We ran r2SCAN meta-GGA on YPt2Zn9(310) surface (I4_1/amd) and found that its surface energy is 1.2 J/m². We ran r2SCAN+rVV10 on niobium tetratelluride(110) surface (P4/mcc) and found that its work function is 4.0 eV. We ran r2SCAN+rVV10 on Mn3FeGe2(101) surface (Amm2) (NSP calculation) and found that its surface energy is 1.9 J/m². We ran r2SCAN meta-GGA on TiMo2C2 (C2/c) and found that its energy of formation is -0.4 eV per atom. When NiAs-type TiAs (P63/mmc) is calculated with r2SCAN meta-GGA, the volume is 18 Å³ per atom. We ran RPBE on Pt5S4 (P2_1/c) (remark: +1.44 eV on another face) and found that its adsorption energy of O by RPBE is 1.75 eV. When BaCu4Ge2(0001) surface (R-3m) is calculated with r2SCAN meta-GGA, the surface energy is 0.9 J/m². We ran DD-r2SCANH on Al2CS (R-3m) and found that its excess of the least direct gap over the band gap by DD-r2SCANH is 0.68 eV. We ran HSE06, as a correction to r2SCAN on Hf7TiO16(111) surface (P-1) and found that its electron affinity by HSE06 is 3.25 eV and its ionisation energy by HSE06 is 7.92 eV. We ran r2SCAN meta-GGA on HfTaN (P-3m1) and found that its bulk modulus is 240 GPa. We ran r2SCAN meta-GGA on YGa2 (P6/mmm) and found that its energy of formation is -0.8 eV per atom. Experimentally, YGa2 (P6/mmm) has a formation enthalpy of -204 kJ/mol (give or take 0.024, by direct synthesis calorimetry). We ran r2SCAN meta-GGA on magnesium plumbide (Fm-3m) and found that its calculated least direct gap is 0.67 eV.